Calculated properties

Np2Rh2Sn [P4/mbm], +3% uniaxial strain along [001], other dimensions held by TASK → calculated E<sub>gap</sub> 0.00 eV
Pt<sub>7</sub>Ni<sub>5</sub> [No. 25], +2% biaxial strain in the (010) plane by HSE06 → calculated E<sub>gap</sub> 0.00 eV
KInS<sub>2</sub> [No. 5] by r2SCAN0 → calculated E<sub>gap</sub> 4.33 eV
HgBrI [No. 36], at 4 GPa by DSH → calculated E<sub>gap</sub> 2.17 eV; vs observed: HgBrI (alloy, Cmc21) at ambient pressure: band gap = 2.7 eV (approximate absorption edge from UV-vis diffuse reflectance)
Ca<sub>2</sub>MnSbO<sub>6</sub> [No. 12], +1.2% shear strain between [001] and [010] by HSE06 (remark: not the ground state) → calculated E<sub>gap</sub> 2.58 eV
TaCrIrNi [No. 47] by OFR2 → calculated E<sub>gap</sub> 0.00 eV
LuPo [P63/mmc] by HISS → calculated E<sub>gap</sub> 0.00 eV
Hf<sub>3</sub>VS<sub>8</sub> [No. 166] by r2SCAN+SOC → calculated E<sub>gap</sub> 0.00 eV
VNi<sub>2</sub>Si<sub>3</sub> [No. 72] by v2-sregTM → calculated E<sub>gap</sub> 0.00 eV
Li2CuSbS4 [Pc], +1% biaxial strain in the (001) plane by HSE06 → calculated E<sub>gap</sub> 2.10 eV
IrCoZnGa [F-43m] by PBEsol → calculated E<sub>gap</sub> 0.00 eV
C<sub>4</sub>Br<sub>2</sub>F<sub>6</sub>Te [No. 15], at 6 GPa by CAM-B3LYP+SOC → calculated E<sub>gap</sub> 5.97 eV